{"formula": "Sr2ZnO3", "sg": "Immm", "xc": "LDA", "transverse acoustic velocity v_T in polycrystalline form [km/s]": 3.287, "Debye temperature from elastic wave velocities [K]": 449.8}
{"formula": "cubic barium tin oxide", "sg": "Pm-3m", "xc": "r2SCAN", "calculated electronic band gap [eV]": 1.6, "experiment": "band gap = 2.95 eV (cubic perovskite, single crystal, optical transmission)"}
{"formula": "HfRuC", "sg": "P-62m", "xc": "MS0", "V/N [Å³ per atom]": 12}
{"formula": "BaSrBiSbO6", "sg": "Cm", "xc": "r2SCAN+D3(BJ)-ATM", "formation energy [eV/atom]": -2.3}
{"formula": "LaAlSeS", "sg": "Pm", "xc": "HSE06", "calculated minimum direct energy gap [eV]": 1.372}
{"formula": "Ca6SSe3Te2", "sg": "C2/m", "xc": "r2SCAN+rVV10", "remark": "doubtful: it includes the strain energy of another functional's geometry", "formation energy [eV/atom]": -2.2}
{"formula": "Y6Al2C", "sg": "Fm-3m", "xc": "r2SCAN", "V/N [Å³ per atom]": 25}
{"formula": "foordite (tin niobate)", "case": "under biaxial strain of -3% in the (001) plane", "xc": "PBEsol", "min. optical phonon freq. at Γ (imag. as negative) [1/cm]": 62.56, "orientationally averaged electronic relative permittivity ε_r,∞": 7.183, "n_avg (long-wavelength limit, mean over directions)": 2.680}